hexagonal Hf5Ge3 in P63/mcm, Sc_Hf defect (8-fold site), 1 out of 20 by r2SCAN → substitution energy -0.18 eV
La3Y5S8 in R-3m, neutral H interstitial, 32-atom cell by vdW-DF2 → density of states within about 0.4 eV of the Fermi level 0.494 states/eV per atom
triclinic HgVO3 in P-1, atomically thin sheet, 1 ML by EV93 → electron affinity 4.80 eV
tetragonal PtPd9Bi2 in P4/mmm, neutral Bi_i defect, 24-atom cell, μi = μi(pure element) by HSE06 (remark: doubtful: it includes the strain energy of another functional's geometry) → formation energy 2.92 eV
(010)-oriented orthorhombic BaCu2Si surface in Pmmn, 13.1 Å slab by HSE06 → density of states within about 0.2 eV of the Fermi level 0.246 states/eV per atom
(100)-oriented monoclinic BaPdO3 surface in C2/m, 9.7 Å slab by PBEsol → calculated band gap 1.46 eV
PbSO3 in P21/m by MACE-MPA-0 (machine-learned potential) → volume 15.8 Å³ per atom [experiment: volume = 14.77 Å³/atom (diffraction)]
monoclinic Ta2W5 in C2/m by HSE06 → calculated band gap 0.00 eV